r2SCAN+SOC predicts that tetragonal ZnNiLa<sub>2</sub>B (P4/mmm) has a volume of 22.4 Å^3/atom.
LDA predicts that B2 VFe has a volume of 11.1 Å^3/atom. Measurements on it find a volume of 12.32 Å³/atom (diffraction).
PBEsol gives tetragonal ZnMgBa<sub>2</sub>Ge<sub>2</sub> (P-4m2) a volume of 26.4 Å^3/atom.
r2SCAN+rVV10 predicts that Ti2NbAl5 (Pmmm) has a volume of 15.9 Å^3/atom.
r2SCAN gives rhombohedral HgLi<sub>4</sub>Sb<sub>2</sub> (R-3m) a volume of 25.9 Å^3/atom.
HSE06 gives tetragonal Zn<sub>2</sub>SnCdTe<sub>4</sub> (I-4) a volume of 34.4 Å^3/atom.
r2SCAN predicts that monoclinic NiCoZr<sub>2</sub> (P2<sub>1</sub>/m) (4 GPa) has a volume of 15.8 Å^3/atom.
MS1 gives CsRbO (F-43m) a volume of 29.3 Å^3/atom.
PBEsol gives monoclinic Sn<sub>2</sub>BaTl<sub>2</sub>Te<sub>4</sub> (C2/m) a volume of 34.5 Å^3/atom.
SevenNet-0 (machine-learned potential) predicts that orthorhombic TaSi (Pnma) (+0.5% uniaxial deformation along [001]) has a volume of 15.4 Å^3/atom.
HISS gives trigonal Sc<sub>2</sub>LaNC<sub>2</sub> (P-3m1) a volume of 14.5 Å^3/atom.
r2SCAN predicts that orthorhombic Pb<sub>3</sub>Ge<sub>5</sub> (Amm2) ((010) biaxial strain, ε = +0.75%) has a volume of 29.8 Å^3/atom.
r2SCAN gives tetragonal CaSe<sub>2</sub> (I4/mcm) a volume of 24.7 Å^3/atom.
CHGNet 0.3.0 (machine-learned potential) predicts that tetragonal BaO<sub>2</sub> (+0.75% uniaxial deformation along [110]) has a volume of 17.5 Å^3/atom. In experiments on unstrained BaO2 (I4/mmm), the volume is 16.33 Å³/atom (diffraction).
MS-PBEl predicts that cubic GaOs (Pm-3m) has a volume of 13.7 Å^3/atom.
SG4 predicts that rutile RuO<sub>2</sub> has a volume of 10.3 Å^3/atom. Experimentally, it has a volume of 10.46 Å³/atom (diffraction).
PET-OMAD-S (machine-learned potential) predicts that monoclinic SnSiGe<sub>2</sub> (Pm) (+1% uniaxial deformation along [010]) has a volume of 24.9 Å^3/atom.
HSE06 gives orthorhombic Ir<sub>5</sub>Mo (Cmmm) (8 GPa) a volume of 13.9 Å^3/atom.
r2SCAN predicts that tetragonal GaAgSe<sub>2</sub> (P4<sub>2</sub>/m) has a volume of 31.2 Å^3/atom. In experiments on GaAgSe2 (I-42d), the volume is 24.42 Å³/atom (diffraction).
r2SCAN predicts that NbVBr6 (I4/mmm) has a volume of 34.9 Å^3/atom.
HSE06 predicts that tetragonal CoNbTi<sub>4</sub> (P4/mmm) has a volume of 16.2 Å^3/atom.
r2SCAN gives rhombohedral Zn<sub>3</sub>AuAl<sub>2</sub> (R-3m) a volume of 16.0 Å^3/atom.
r2SCAN predicts that tetragonal SiS2 (I-42d) (-1.6% biaxial strain in the (110) plane) has a volume of 21.9 Å^3/atom. When unstrained SiS2 (I-42d) is measured, the volume is 21.34 Å³/atom (diffraction).
HSE12s gives CaAuZn2Pb (I4mm) a volume of 22.9 Å^3/atom.